Calculated properties

r2SCAN gives H6 K2 Pd1 [Fm3̄m] a volume of 14.9 Å³/atom.
r2SCAN predicts that Cr3 Fe2 Mg1 O8 [R3̄m] has a volume of 10.3 Å³/atom.
r2SCAN+U predicts that Al3 Mo1 O6 [R3] has a volume of 9.4 Å³/atom.
optB86b-vdW predicts that Ag1 Er1 Te2 [P3m1] has a volume of 30.9 Å³/atom.
r2SCAN predicts that Li₂MgGeO₄ (lithium magnesium germanate) [Pc] has a volume of 10.8 Å³/atom.
r2SCAN predicts that As2 Co1 Mn1 Th1 [I4/mmm] has a volume of 17.8 Å³/atom.
PBE gives Ca1 O5 Sc3 [Cmcm] a volume of 12.0 Å³/atom.
r2SCAN+rVV10 gives K6 S9 Ti2 [P2] a volume of 26.4 Å³/atom.
r2SCAN+rVV10 gives Hg₂O (mercury(I) oxide) [Pccn] a volume of 20.1 Å³/atom.
r2SCAN predicts that Cu2 Mn2 S4 Sr1 [P2/m] has a volume of 20.8 Å³/atom.
When As1 Ca2 I1 (R-3m) is measured, the volume is 31.10 Å³/atom (diffraction). r2SCAN+rVV10 gives As1 Ca2 I1 [R3̄m] a volume of 30.4 Å³/atom.
r2SCAN predicts that Hf1 Nb1 O6 Y1 [P1̄] has a volume of 12.2 Å³/atom.